Computed values

Zn2SnGeAsSb3 (P1) was studied in r2SCAN, where its energy of formation equals -0.10 eV per atom.

Cu2ZnI4 (P-42m) was studied in HSE06, where its computed widest gap near the Fermi level equals 2.749 eV and its computed gap between filled and empty levels equals 2.749 eV. When Cu2ZnI4 (I-42m) is measured, the band gap is 3.1 eV (film, optical absorption).

Al<sub>6</sub>Pt<sub>2</sub>Ta<sub>3</sub>Ti (P3m1) was studied in PBEsol, where its reflectance at 589 nm equals 51.09 %, its refractive index at 589 nm equals 3.641, its extinction coefficient at 589 nm equals 2.870, its refractive index at 193 nm equals 1.891 and its extinction coefficient at 193 nm equals 2.575.

NbO<sub>4</sub>Ru (P-42<sub>1</sub>m) was studied in MACE-MPA-0 (machine-learned potential), where its lowest optical phonon at the zone centre (negative if imaginary) equals 104.9 cm⁻¹.

Ga<sub>2</sub>NP(010) (Cm) (8.8 Å thick film) was studied in r²SCAN-L (remark: doubtful: it includes the strain energy of another functional's geometry), where its surface energy equals 0.64 J/m².

LiNbO3-type MgO<sub>3</sub>Ti(11-20) (5.1 Å thick film) was studied in HSE06, where its surface energy equals 1.28 J/m².

Within HSE06, a (110) film of Cd2ZnSe3 (about 8 Å thick ({21-30} on the underlying hexagonal axes), with Te for the outermost Se) is found to have a computed band gap of 2.61 eV.

Within PBEsol, the (100) surface of PtNi8 (I4/mmm) (11.2 Å film) is found to have a work function of 4.66 eV.